Formula & Space group & Case & observed & Method & Remark & Average electron effective mass [mₑ] \\
\hline
KLiO8I2 & R-3m & at 7.5 GPa & - & PBEsol & - & 0.37 \\
ordered Ga$_{0.75}$Al$_{0.25}$As & Cm & ε = +4.5% along [001], all other strain components zero & - & PBEsol & doubtful: the gap is so narrow that the bands may be inverted & 0.03 \\
ZrTiN$_{2}$I$_{2}$ & Pmm2 & - & - & LDA & doubtful: the gap is so narrow that the bands may be inverted & 0.26 \\
GeSi$_{2}$O$_{6}$ & C2 & under uniaxial strain of +1.2% in the [001] direction & - & PBE & - & 0.54 \\
ScInGa$_{2}$O$_{6}$ & R3 & +0.75% equibiaxial strain in (0001) & - & PBE & - & 0.28 \\
γ-CuBr & F$\bar{4}$3m & -1% equibiaxial strain in (111) & unstrained CuBr (F-43m): electron mass = 0.21 m_e (quoted handbook value) & PBE & - & 0.13 \\
WMoS2Se2 & P-6m2 & - & - & LDA & - & 0.62 \\
InGa2AlO6 & R3 & -1.5% biaxial strain in the (0001) plane & - & LDA & - & 0.25 \\
LiBaLaHf$_{3}$O$_{9}$ & P3m1 & - & - & PBE & doubtful & 1.60 \\
ordered Cd$_{0.5}$Zn$_{0.5}$Te & P$\bar{4}$m2 & +2.4% equibiaxial strain in (110) & - & r2SCAN & - & 0.10 \\
ScAlO3 & Pm-3m & - & - & PBEsol & - & 0.59 \\
Rb2NaAgTi2O6 & C2 & +2.25% shear strain between [001] and [010] & - & PBEsol & doubtful: the differences between the cells may be largely numerical noise or rounding & 0.91 \\
LaYAl$_{2}$O$_{6}$ & I$\bar{4}$2m & +3% equibiaxial strain in (100) & - & PBEsol & - & 0.66 \\
InB$_{2}$P$_{3}$ & R3 & -1% equibiaxial strain in (11$\bar{2}$0) & - & PBE+D3 & doubtful & 0.36 \\
Cd2Zn2Se3Te & Pm & - & - & PBEsol & - & 0.07 \\
Mg$_{2}$Cd$_{2}$ZnHgTe$_{6}$ & C2 & +1% equibiaxial strain in (100) & - & r2SCAN & - & 0.12 \\
Lu$_{2}$ZrN$_{2}$S$_{2}$ & P$\bar{6}$m2 & - & - & PBE & - & 0.56 \\
TaSbO$_{5}$ & I4mm & - & - & PBE & - & 0.98 \\
M'-LuTaO4 & P2/c & +3% biaxial strain in the (001) plane & - & LAK & - & 3.53 \\
Na$_{3}$AsSe$_{3}$ & P2$_{1}$3 & (001) in-plane biaxial strain of +2.4%, no out-of-plane cell relaxation & - & LDA & doubtful: the k-points may have missed a band edge, or a crossing of bands & 2.31 \\
Sr$_{2}$HfPbO$_{6}$ & Fm$\bar{3}$m & external pressure of 1.5 GPa & - & PBEsol & - & 0.32 \\
BaCaTi$_{2}$O$_{6}$ & R3m & - & - & r2SCAN & - & 1.09 \\
h-BN & P6$_{3}$/mmc & shear strain of +0.75% between the [11$\bar{2}$0] and [1$\bar{1}$00] directions & - & PBE & - & 0.53 \\
vacancy-ordered double perovskite Cs$_{2}$PbCl$_{6}$ & Fm$\bar{3}$m & - & - & r2SCAN & - & 0.54 \\